First-principles data

Experimentally, MgSiN2 (Pna21) has a smallest direct gap of 6.35 eV (film, optical transmittance). DD-RSH-CAM gives chalcopyrite MgSiN2 (biaxial ε_∥ = +3%, (001) plane) a computed smallest direct gap of 5.891 eV.
optB86b-vdW predicts that GaAlB2N4 in Amm2 has a computed smallest direct gap of 3.253 eV.
PBEsol predicts that Al4PAs3 in P-4m2 (biaxial ε_∥ = +3%, (001) plane) (remark: without LO-TO splitting) has a top optical phonon of 403 cm⁻¹.
WC gives W4TiC5 in Amm2 a density of states within about 0.2 eV of the Fermi level of 0.551 states/eV per atom.
PET-MAD-S 1.6 (machine-learned potential) gives Ca4ZnIn in P4/mmm (remark: without LO-TO splitting) a top optical phonon of 168 cm⁻¹.
DD-PBE0 predicts that FrScS2 in P63/mmc has a computed smallest direct gap of 3.228 eV.
r2SCAN+rVV10 predicts that kesterite Cu2ZnGeS4 in I-4 (+3% biaxial strain in the (100) plane, other dimensions held) has an energy relative to the unstrained cell of 17.95 meV/atom and a mean in-plane stress, positive in tension of 4.911 GPa.
PBEsol predicts that Rb2HfF6 in P-3m1 has a static permittivity of 9.4.
PBEsol predicts that HfZr4 in Immm (remark: doubtful: the cells may differ in a second way, such as a distortion that only some of them made, so their differences needn't come from the stated change) has a mean distance from the Zr site to its 14 nearest neighbours of 3.332 Å.
TASK predicts that Zr4S2TeSe5 in P1 has a computed band gap of 0.80 eV.
RPA@r2SCAN predicts that Zn2TiGeO6 in R3 has an energy of formation of -2.19 eV per atom.
MACE-MPA-0 (machine-learned potential) predicts that YHfCu in P4/nmm has a volume of 22.4 Å³ per atom.
HSE06 gives LaYRu4 in F-43m a density of states within about 0.2 eV of the Fermi level of 0.615 states/eV per atom.
PET-MAD-S 1.6 (machine-learned potential) gives ScAgCuSi in F-43m (remark: without LO-TO splitting) a top optical phonon of 243 cm⁻¹.
r2SCAN predicts that GaS in Pnnm (uniaxial [100] strain of -1%) has a longest distance from S to its first shell of neighbours of 2.333 Å and a mean transverse strain of 0.263 %.
HSE06 gives Hf6Sc2In in Immm a density of states within about 0.4 eV of the Fermi level of 0.852 states/eV per atom and an energy of mixing from Sc8In and Hf8In in the I4/mmm structure of 31.26 meV/atom.